{"formula": "IrO2", "sg": "P42/mnm", "xc": "DFT (LDA)", "energy of formation [eV/atom]": -1.27, "experimental value": "formation enthalpy = -249.4 kJ/mol (tetragonal, 298 K)"}
{"formula": "ZnO (zinc oxide)", "sg": "P3m1", "xc": "DFT (r2SCAN)", "volume [Å³/atom]": 11.8, "experimental value": "ZnO (P63mc): volume = 11.90 Å³/atom (298 K, diffraction)"}
{"formula": "AgHg₂BSe₂S₂", "sg": "Pmn2₁", "xc": "DFT (r2SCAN)", "energy of formation [eV/atom]": -0.25}
{"formula": "ZnInGaS₃Te", "sg": "P1", "xc": "DFT (r2SCAN)", "mean electronic relative permittivity": 6.230, "long-wavelength refractive index (mean over directions)": 2.496}
{"formula": "Rb₂AuBr", "sg": "R-3m", "xc": "GAM", "bulk modulus [GPa]": 12}
{"formula": "CrCuTe4", "sg": "P2/m", "xc": "DFT (PBEsol)", "remark": "without LO-TO splitting", "top optical phonon [cm-1]": 249}
{"formula": "TiCl₄ (titanium tetrachloride)", "sg": "I-42m", "xc": "rVV10", "calculated smallest direct gap [eV]": 3.220}
{"formula": "Sc₄Sb₂AsTe", "sg": "Cmmm", "xc": "DFT (LDA)", "density of states within about 0.2 eV of the Fermi level [states/eV per atom]": 0.356}
{"formula": "GaAs", "sg": "P63/mmc", "xc": "DFT (PBEsol)", "volume [Å³/atom]": 18.9, "experimental value": "GaAs (F-43m): volume = 22.59 Å³/atom (diffraction)"}
{"formula": "CaSn₂Se₃", "sg": "Immm", "xc": "SG4", "remark": "doubtful: it includes the strain energy of another functional's geometry", "energy of formation [eV/atom]": -0.94}
{"formula": "Rh₇Ga", "sg": "Fm-3m", "case": "under uniaxial strain of +1.6% in the [001] direction", "xc": "hybrid DFT (HSE06)", "volume [Å³/atom]": 13.6}
{"formula": "AcLaTl2Se2S2", "sg": "P2/m", "case": "+0.75% shear strain between [010] and [100]", "xc": "SevenNet-l3i5 (machine-learned potential)", "energy relative to the unstrained cell [meV/atom]": 0.112, "shear stress [GPa]": 0.148}
{"formula": "ZnS (zinc sulfide)", "sg": "P6₃mc", "case": "at 10 GPa", "xc": "DFT (PBEsol)", "remark": "without LO-TO splitting", "top optical phonon [cm-1]": 387, "experimental value": "ZnS (F-43m) at ambient pressure: highest zone-centre phonon = 277 cm⁻¹ (Raman scattering at room temperature)"}
{"formula": "InAl₂NP₂", "sg": "Imm2", "xc": "DFT (r2SCAN)", "volume [Å³/atom]": 18.3}
{"formula": "K₂CaGeO₄", "sg": "I-4", "xc": "DFT (PBEsol)", "remark": "doubtful", "hole mass (harmonic mean over directions) [m_e]": 4.333}
{"formula": "Sr₂Ca₄TeSe₅", "sg": "C2", "case": "strained +1.12% in shear between [100] and [010]", "xc": "evGW0@r2SCAN", "calculated band gap [eV]": 3.76}
{"formula": "LaCu₂Pt₃", "sg": "Cmmm", "xc": "MACE-MPA-0 (machine-learned potential)", "energy of formation [eV/atom]": -0.66}
{"formula": "LiScRhSb", "sg": "F-43m", "xc": "LDA+SOC", "mean electron mass [m_e]": 0.49}
{"formula": "GaAl₇Sb₈", "sg": "P3m1", "xc": "DFT (PBEsol)", "elastic constant C13 [GPa]": 26.48, "elastic constant C33 [GPa]": 111.0, "elastic constant C44 [GPa]": 22.82, "Poisson's ratio (Hill average)": 0.274, "Vickers hardness (empirical estimate) [GPa]": 4.314, "longitudinal speed of sound in a polycrystal [km/s]": 4.564}
{"formula": "MgZnSe₂", "sg": "R-3m", "xc": "DFT (PBEsol)", "elastic constant C33 [GPa]": 132.2, "elastic constant C44 [GPa]": 33.44, "Poisson's ratio (Hill average)": 0.291, "longitudinal speed of sound in a polycrystal [km/s]": 4.737, "transverse speed of sound in a polycrystal [km/s]": 2.571, "elastic Debye temperature [K]": 318.4}
{"formula": "LiZrSe₂", "sg": "P-3m1", "case": "under uniaxial strain of +1.5% in the [0001] direction", "xc": "HSEsol", "remark": "without LO-TO splitting", "top optical phonon [cm-1]": 322}
{"formula": "Ti₄Ga₃", "sg": "P6/mmm", "xc": "rMS-RPBEl", "volume [Å³/atom]": 15.8}
{"formula": "NbAsP", "sg": "P4/nmm", "xc": "HSE03", "calculated band gap [eV]": 0.00}
{"formula": "Zr₃HfCN₃", "sg": "Amm2", "xc": "DFT (PBEsol)", "density of states within about 0.2 eV of the Fermi level [states/eV per atom]": 0.274, "shear modulus (Hill average) [GPa]": 172.3, "Young's modulus (Hill average) [GPa]": 424.6, "Poisson's ratio (Hill average)": 0.232, "longitudinal speed of sound in a polycrystal [km/s]": 7.489, "transverse speed of sound in a polycrystal [km/s]": 4.424}